Calculated properties

At the r2SCAN+rVV10 level, Ni2SnSb (P-6m2, No. 187) shows a density of electronic states g(E) within roughly 0.2 eV on either side of the Fermi level of 0.467 states/eV per atom and a mean Fermi speed of 6.878 10⁵ m/s.

At the r2SCAN level, cubic rhenium(VI) oxide (+1.5% uniaxial strain along [111]) shows a density of electronic states g(E) within roughly 0.2 eV on either side of the Fermi level of 0.217 states/eV per atom, a mean Fermi speed of 8.826 10⁵ m/s, a Drude ħω_p (rms average over x, y and z) of 5.839 eV, a Drude plasma frequency for light polarized in the basal plane of 5.805 eV, a ħω_p,c of 5.906 eV and a direction-averaged resistivity scaling figure of merit (ρ0λ) of 13.03 10⁻¹⁶ Ω m². When ReO3 (Pm-3m) is measured, the plasma energy is 5.5 eV (by Drude analysis of optical data, on a bulk sample).

At the LDA level, Mo2ReSSe5 (Cm, No. 8) (-2.4% biaxial strain in the (001) plane, other dimensions held) shows a density of electronic states g(E) within roughly 0.2 eV on either side of the Fermi level of 0.413 states/eV per atom.

According to PBEsol+SOC, Pt5SiAs (P4/mmm, No. 123) (on the lattice of Ni5SiAs) has a density of electronic states g(E) within roughly 0.2 eV on either side of the Fermi level of 0.358 states/eV per atom.

According to AM05, W2V3 (Fmmm, No. 69) (on the lattice of Ta2V3) has a density of electronic states g(E) within roughly 0.2 eV on either side of the Fermi level of 1.132 states/eV per atom.

According to WC, CuPd2In3 (P4/mmm, No. 123) has a density of electronic states g(E) within roughly 0.2 eV on either side of the Fermi level of 0.335 states/eV per atom.

At the r2SCAN level, V2MoRu (P4/mmm, No. 123) shows a density of electronic states g(E) within roughly 0.2 eV on either side of the Fermi level of 0.434 states/eV per atom, a mean Fermi speed of 4.847 10⁵ m/s, a G_Hill of 120.4 GPa, a Young's modulus (Voigt–Reuss–Hill average) of 312.8 GPa, a C11 of 405.4 GPa and a C12 of 216.0 GPa.

According to PBEsol, TiMoSi3C5 (P3m1, No. 156) (+2% biaxial strain in the (0001) plane, other dimensions held) has a density of electronic states g(E) within roughly 0.2 eV on either side of the Fermi level of 0.341 states/eV per atom, an energy relative to the unstrained structure of 13.56 meV atom⁻¹ and a ⟨σ∥⟩ (tension positive) of 9.219 GPa.

According to TM, Ti8In (I4/mmm, No. 139) has a density of electronic states g(E) within roughly 0.2 eV on either side of the Fermi level of 1.164 states/eV per atom.

At the revTPSS level, Cr3N (P6_322, No. 182) shows a density of electronic states g(E) within roughly 0.2 eV on either side of the Fermi level of 0.953 states/eV per atom.

According to LAK, TlGaPAs (R3m, No. 160) has a density of electronic states g(E) within roughly 0.2 eV on either side of the Fermi level of 0.022 states/eV per atom.

At the r2SCAN+rVV10+SOC level, MoCo2 (Cmcm, No. 63) shows a density of electronic states g(E) within roughly 0.2 eV on either side of the Fermi level of 1.013 states/eV per atom.

According to rev-vdW-DF2, vanadium(II) oxide (R-3m, No. 166) has a density of electronic states g(E) within roughly 0.2 eV on either side of the Fermi level of 0.707 states/eV per atom and a mean Fermi speed of 4.555 10⁵ m/s.

At the vdW-DF level, BaIr2BP (I4mm, No. 107) shows a density of electronic states g(E) within roughly 0.2 eV on either side of the Fermi level of 0.274 states/eV per atom.

According to WC, VCu2 (Immm, No. 71) has a density of electronic states g(E) within roughly 0.2 eV on either side of the Fermi level of 0.668 states/eV per atom and a mean Fermi speed of 2.612 10⁵ m/s.

At the HSE06 level, yttrium hypocarbide (P-3m1, No. 164) shows a density of electronic states g(E) within roughly 0.2 eV on either side of the Fermi level of 0.681 states/eV per atom and a mean Fermi speed of 2.497 10⁵ m/s.